First-principles data

## orthorhombic Rb4ICl7 (space group Amm2)
HSE06 hybrid DFT results
theoretical VBM–CBM gap: 3.16 eV

## Rb2KV3Cl18 (space group Imm2)
HSE06 hybrid DFT results
theoretical VBM–CBM gap: 1.88 eV

## CrIr2, film, in (001) orientation,, about 8 Å thick ({0001} on the underlying hexagonal axes), with Au for the outermost Ir
SCAN+rVV10 results
theoretical VBM–CBM gap: 0.00 eV

## cubic NaAg3ZrS4 (space group P-43m)
HSE06 hybrid DFT results
theoretical VBM–CBM gap: 2.39 eV

## Ruddlesden-Popper Ba2ZrO4 (space group I4/mmm), (100) surface, 6.3 Å film
HSE06 hybrid DFT results
theoretical VBM–CBM gap: 3.31 eV

## rhombohedral CuSiAsS (space group R3m)
HSE06 hybrid DFT results
theoretical VBM–CBM gap: 1.03 eV

## tetragonal CrPd4Au4 (space group I4/mmm), (110) slab, 11.9 Å film
HSEsol results
remark: not the ground state
theoretical VBM–CBM gap: 0.00 eV

## tetragonal Zr6PtPd (space group I4/mmm), (100) slab, 7.0 Å film
HSE12s results
theoretical VBM–CBM gap: 0.00 eV

## FeRhCoGa (space group F-43m), (110) surface, 4.1 Å film
r2SCAN meta-GGA results
theoretical VBM–CBM gap: 0.00 eV

## NbFeIrAl (space group F-43m), (110) surface, 4.3 Å film
HISS results
theoretical VBM–CBM gap: 0.00 eV

## NbWO4 (space group I41md), (110) surface, 7.3 Å film
PBEsol+DMFT results
theoretical VBM–CBM gap: 0.00 eV

## rhombohedral SiSbTe3 (space group R-3), atomically thin sheet, 1 layer
HSE06+D3 results
theoretical VBM–CBM gap: 1.56 eV
measured: bulk SiSbTe3 (R-3): band gap 0.6 eV (powder, optical absorption edge)